Calculated properties

- SnSiO4 (space group C2), -2% biaxial strain in the (001) plane: MACE-MPA-0 (machine-learned potential) mean atomic volume 18.1 Å³/atom
- aluminum arsenide (AlAs), -1.6% isotropic strain within the (110) plane: DFT-PBE mean atomic volume 23.1 Å³/atom [experimental value: unstrained AlAs (F-43m): volume = 22.67 Å³/atom (diffraction)]
- ScAlN2 (space group C2/m), (010) in-plane biaxial strain of +1.6%, no out-of-plane cell relaxation: DFT-PBE calculated minimum vertical band gap 1.237 eV
- rock-salt magnesium sulphide, -1.5% [001] uniaxial strain, lateral dimensions fixed: DFT-PBEsol (remark: without LO-TO splitting) highest Γ-point phonon frequency 280 cm-1 [experimental value: unstrained MgS (Fm-3m): highest zone-centre phonon = 240 cm⁻¹ (infrared spectroscopy)]